At the r2SCAN level, B2 PdCu in Pm3̄m shows a D(E) averaged from about 0.2 eV below to about 0.2 eV above E_F of 0.886 states/eV per atom and a mean Fermi speed of 3.366 10⁵ m/s.

According to r2SCAN+D3(BJ)-ATM, RbIn₂ in Imma has a D(E) averaged from about 0.2 eV below to about 0.2 eV above E_F of 0.623 states/eV per atom.

As measured, FeAu3 (alloy, Fm-3m) has an ordered moment of 3 μB (for Fe, SQUID magnetometry). At the HSE06 level, FeAu3 in Pmmn shows a D(E) averaged from about 0.2 eV below to about 0.2 eV above E_F of 0.269 states/eV per atom, a DOS spin polarization near E_F of -3.96 % and a largest local magnetic moment (spin contribution) of 3.634 μ_B.

According to HSE06, Pd₃Ag in Pm3̄m (-1.5% biaxial strain in the (001) plane) has a D(E) averaged from about 0.2 eV below to about 0.2 eV above E_F of 0.740 states/eV per atom, an E(ε) − E(0) of 2.352 meV per atom and an average in-plane normal stress (+ tensile, − compressive) of -1.992 GPa.